Calculated properties

LiZrIrGe [F-43m] by PBEsol => lowest Γ-point phonon frequency excluding acoustic modes (imaginary reported as negative) 162.3 1/cm, mean phonon thermal conductivity κph at a temperature of 300 K 10.10 W m⁻¹ K⁻¹, directionally averaged lattice thermal conductivity at 300 K without isotope scattering 10.43 W m⁻¹ K⁻¹
TiV5 [P2/m] by r²SCAN+SOC => computed VBM–CBM gap 0.00 eV
Ga6PSb5 [Pmm2], at the lattice parameters of In6PSb5 by r²SCAN => average nearest-neighbor distance 2.729 angstrom, mean Ga-site bond distance (CN = 4) 2.794 angstrom
ZrAl2Ga [I4/mmm] by OFR2 => average volume per atom 17.2 Å³/atom
CsCl-type H4NF, [110]–[001] shear strain: +4.5% by SevenNet-0 (machine-learned potential) (remark: without LO-TO splitting) => top zone-centre optical mode 3121 1/cm [experiment: unstrained H4NF (P63mc): highest zone-centre phonon = 2876 cm⁻¹ (powder, Raman spectroscopy)]
VMoN [P4/nmm] by PBEsol => DOS near EF (about ±0.2 eV) 0.555 states/eV per atom
RbSiH2 [C2], +1% biaxial strain in the (100) plane by PBEsol => average volume per atom 23.4 Å³/atom
MgZn5Se6 [P3m1] by PBEsol => hole effective mass mh* harmonically averaged over directions 0.290 m0, GH 24.98 GPa, modulus of elasticity (Hill average) 65.99 GPa, elastic modulus C11 98.12 GPa, elastic modulus C12 47.31 GPa
HfV4 [C2/m] by r²SCAN (remark: doubtful: it relaxed to a cell whose proportions differ from the given one's by over 8%) => DOS near EF (about ±0.2 eV) 1.189 states/eV per atom, GH 35.42 GPa, modulus of elasticity (Hill average) 98.68 GPa, Hill-averaged Poisson ratio 0.393, longitudinal acoustic velocity (polycrystalline average) 4.883 km/s, transverse sound velocity vt of the polycrystalline aggregate 2.049 km/s
Na2Pd3O4 [Immm], under uniaxial strain of +1% in the [001] direction by PBEsol (remark: without LO-TO splitting) => top zone-centre optical mode 567 1/cm
Sr2SnPbSi [Pm] by r²SCAN+SOC => average volume per atom 31.2 Å³/atom
ordered AlAs0.2Sb0.8 [R3m], at a pressure of 1 GPa by r²SCAN => dilatation ΔV/V -1.634 %
La2NiAg [R3m] by HSE06 => heat of formation -0.19 eV/atom
wurtzite zinc telluride, [1-100]–[11-20] shear strain: +1.12% by M08-SO => computed VBM–CBM gap 3.69 eV [experiment: ZnTe (P63mc): band gap = 2.3 eV (nanostructure, micro-photoluminescence of single nanowires at room temperature)]
ZrGeO4 [Cmmm], +3% biaxial strain in the (001) plane, other dimensions held by GAM (remark: without LO-TO splitting) => top zone-centre optical mode 677 1/cm [experiment: unstrained ZrGeO4 (I41/a): highest zone-centre phonon = 802 cm⁻¹ (powder, Raman spectroscopy)]
Pb3SnS4 [R-3m] by HSEsol+SOC (remark: doubtful: the gap is so narrow that the bands may be crossed or inverted) => computed VBM–CBM gap 0.08 eV